Hf2Rh [Fd-3m]
functional: DFT (r2SCAN)
enthalpy of formation: -0.6 eV/atom
measured: formation enthalpy = -201 kJ/mol (give or take 0.016)

CrThO4(IO3)2 [P212121]
functional: r2SCAN shifted to the HSE06 gap
direct optical absorption onset E_onset at 1 μm⁻¹: 4.00 eV
computed absorption onset energy minus bandgap: 0.05 eV
direct optical absorption onset E_onset at 10 μm⁻¹: 4.11 eV
coefficient of direct absorption for 589 nm light: 0.00 per μm
ideal solar cell efficiency η (thickness L = 0.5 μm, direct absorption): 0.0 %

Cl8Mg3Sr [R-3m]
functional: r2SCAN+rVV10
me* (DOS): 0.47 mₑ
effective conduction band density of states (300 K): 8e+18 cm⁻³
E_CB2 − E_CB1: 0.81 eV
hole eff. mass: 2.9 mₑ
hole density-of-states effective mass: 8.2 mₑ
valence-band effective DOS at room temperature: 5.9e+20 cm⁻³

CrTe4V2 [Cm]
functional: DFT (r2SCAN)
density of states at the Fermi energy including spin-orbit interaction: 0.34 per eV per atom

Pd2SBr2 [I41/amd]
functional: DFT (r2SCAN)
r2SCAN gap without SOC: 1.04 eV

GaHf4Se8 [R-3m]
functional: r2SCAN+rVV10
reflectance at 450 nm: 41 %
reflectance at 550 nm: 38 %
reflectance at 633 nm: 34 %
reflectance at 650 nm: 32 %

La2Ni4In3 [Cmce]
functional: DFT (r2SCAN)
absorption cross section per unit volume of a small sphere in water from 400 to 700 nm: 15 μm²/μm³
absorption cross section per unit volume of a small sphere in water from 700 to 1350 nm: 6.4 μm²/μm³

BiCr2GeO8 [Cmmm]
functional: r2SCAN+U
Cr-projected spin moment magnitude from a calculation with spin-orbit coupling: 2.18 μB
spin contribution to the total magnetic moment with SOC: 5.00 μB per formula unit

Br6LiNaRe [P-31c]
functional: r2SCAN+rVV10
mean local plus induced spin moment per Re atom: 3 μB

Ag3AuIn3O8 [P-1]
functional: hybrid DFT (HSE06)
computed smallest direct gap: 1.41 eV
computed Eg (with SOC): 1.28 eV

ordered MgGa0.5Al0.5 [P4/mmm]
functional: DFT (r2SCAN)
Bader volume averaged over Mg sites: 6.7 Å^3
Bader volume averaged over Ga sites: 31.3 Å^3
Bader volume averaged over Al sites: 29.4 Å^3

CaZn3 [R-3m]
functional: DFT (r2SCAN)
bare conduction-electron plasma energy Ep: 5.27 eV
smallest principal value of unscreened ħω_p: 5.04 eV
energy of the lowest-lying plasmon: 11.62 eV
−ε1/ε2 at 633 nm: 1.4
solar-weighted absorptance of an optically thick sample: 26 %
daylight transmission at 10 nm thickness: 32 %